Formula	Space group	System	experimental value	Functional	Remark	Result
Y2Ni2Ga	Immm	-	-	vdW-DF-cx	-	mean density of states in a window of roughly ±0.2 eV centred on EF 0.730 states/eV per atom
ordered ZnSn0.5Ge0.5As2	I-4, #82	-	-	HSE06	-	harmonic mean of the directional hole effective masses 0.116 mₑ; excess enthalpy over a mechanical mixture of I-42d ZnSnAs2 and I-42d ZnGeAs2 5.028 meV per atom
BiMoN3	C2/c, #15	-	-	DSH	-	strong-absorption onset (α = 10 μm⁻¹) 2.163 eV; optical reflectance for 589 nm light 33.49 %; refractive index n (λ = 589 nm) 3.703; k (589 nm) 0.392; refractive index n (λ = 193 nm) 2.112; k (193 nm) 1.848
B3 beryllium selenide	-	Rh substitutional on Be, 1/27 substitution	-	r²SCAN	-	cell length a 5.187 Å; average nearest-neighbor distance at the 4-coordinate dopant site 2.434 Å; relative change in mean atomic volume 1.432 %
Cd3SSe2Te3Zn3	Cm, #8	-	-	PET-OMat-S (machine-learned potential)	-	transverse wave speed cT in a polycrystalline solid 1.872 km s⁻¹; elastic Debye temperature θD 203.2 K
Sb2SiZr6	P31m, #157	-	-	SCAN+rVV10	-	mean density of states in a window of roughly ±0.4 eV centred on EF 0.583 states/eV per atom
Hf5Mn4Ga	P4/mmm	(110) surface, 4.5 Å film	-	HISS	-	calculated bandgap 0.00 eV
AsCa3Hg2P3	Cm, #8	-	-	PBEsol	-	V/N 21.9 Å^3/atom
CaGa3Zn2	P6/mmm, #191	Al substitutional on Zn, 1/12 substitution	-	r2SCAN+SOC	-	ΔE_sub 0.25 eV
Th3P4-type trihafnium tetranitride	-	F substitutional on N, 1/16 substitution	-	r²SCAN	-	cell length a 6.755 Å; average nearest-neighbor distance at the 9-coordinate dopant site 2.563 Å; relative change in mean atomic volume 2.064 %
CaF8Mg3	Immm, #71	-	-	HSE06	-	Hill shear modulus 39.94 GPa; E_Hill 104.2 GPa; excess enthalpy over a mechanical mixture of P42/mnm MgF2 and P42/mnm CaF2 32.20 meV per atom; Poisson's ratio (Voigt–Reuss–Hill average) 0.304; longitudinal wave velocity of the polycrystalline aggregate 6.871 km s⁻¹; transverse wave speed cT in a polycrystalline solid 3.646 km s⁻¹
InO2Sb	R-3m, #166	-	-	PBEsol	doubtful	mean density of states in a window of roughly ±0.4 eV centred on EF 0.174 states/eV per atom
As2BiLa4Sb	P2/m, #10	-	-	MGGAC	doubtful: the average over energy may be far from the value at the Fermi level itself, and can even change the other way	mean density of states in a window of roughly ±0.4 eV centred on EF 0.094 states/eV per atom
Al5Mn	P-62m, #189	(10-10) surface plane, film 4.0 angstroms in thickness	-	HSE06	doubtful: it includes the strain energy of another functional's geometry	surface energy γ 0.60 J m⁻²
A15 AuV3	-	Lu substitutional on Au, 1/8 substitution	-	PET-OMAD-S (machine-learned potential)	-	ΔE_sub 2.45 eV
OsRu3Se4Te4	C2/m, #12	-	-	TPSS	doubtful: it includes the strain energy of another functional's geometry	excess enthalpy over a mechanical mixture of P2/m OsTeSe and P2/m RuTeSe -0.429 meV per atom
AgNCO	Cmcm	Cl substituting for O, 8.33% Cl	-	r2SCAN+D3(BJ)	doubtful: the moment doesn't fit the electron count, so bands are partly filled on this k-mesh	net spin magnetic moment per cell 0.703 Bohr magnetons; max. atomic spin moment ms 0.116 Bohr magnetons
S5SeSn2Zr	Cm, #8	sheet, 1L nanosheet	-	rVV10	-	harmonic mean of the directional hole effective masses 0.295 mₑ
N2Se2Sr5	C2/m, #12	(110) surface plane, film 9.2 angstroms in thickness	-	LDA	doubtful: it includes the strain energy of another functional's geometry	surface energy γ 0.64 J m⁻²
Au2Ba3Ge4	C2/m, #12	(001) surface plane, film 9.0 angstroms in thickness	-	HSE06	-	calculated bandgap 0.00 eV
AgIn3IrPtY3	P3, #143	Ni substitutional on Pt, 1/6 substitution	-	PBEsol	-	cell length a 7.652 Å; cell parameter along the c axis 3.767 Å; average nearest-neighbor distance at the 9-coordinate dopant site 2.932 Å; relative change in mean atomic volume -0.314 %
Ta3Ru2Al	P4/mmm	(110) surface, 4.2 Å film	-	SevenNet-l3i5 (machine-learned potential)	-	surface energy γ 1.79 J m⁻²
AgP2S6V	P2/c, #13	-	a = 6.755, b = 10.684, c = 5.921 Å (diffraction, on the paper's own axes)	rVV10	not the ground state	cell length a 6.713 Å; unit cell dimension b 10.85 Å; cell parameter along the c axis 5.927 Å; ρ 3.302 g/cm³; mean nearest-neighbor separation 2.154 Å; angle β between the conventional lattice vectors a and c 105.8 deg
AgZn4	C2/m	(001) surface, 11.0 Å film	-	PBEsol	-	surface energy γ 1.05 J m⁻²
NiB (nickel monoboride)	Pnma, #62	(010) surface plane, film 8.9 angstroms in thickness	-	r²SCAN	-	mean density of states in a window of roughly ±0.2 eV centred on EF 0.356 states/eV per atom
Ag2Br6Mo	R-3, #148	-	-	r2SCAN+rVV10	-	formation enthalpy -0.77 eV/atom
GeTi3	Cmcm, #63	(100) surface plane, film 9.0 angstroms in thickness	-	PBEsol	-	surface energy γ 2.45 J m⁻²
Mg3O7Zn4	C2/m, #12	neutral antisite Zn on the Mg sublattice (site 1 of 2), 28-atom simulation cell	-	DD-RSH-CAM	-	calculated maximum bandgap in the neighbourhood of the Fermi energy 5.485 eV; calculated HOMO-LUMO gap 5.485 eV
C3Ta2Ti2	P-1, #2	Sc substitutional on Ta, 1/8 substitution	-	r²SCAN	-	ΔE_sub -0.09 eV
NbS2Te2W	Cm, #8	sheet, 1L nanosheet	-	r2SCAN+D3(BJ)	doubtful	work function 5.07 eV
Co4HfV	F-43m, #216	neutral Hf vacancy defect, 24-atom simulation cell	-	PBEsol	-	average outward displacement of the defect's nearest neighbors -0.116 Å; largest displacement of a host atom 0.394 Å
Al2Hf3	P42/mnm, #136	(100) surface plane, film 11.2 angstroms in thickness	-	PBEsol	-	mean density of states in a window of roughly ±0.2 eV centred on EF 1.123 states/eV per atom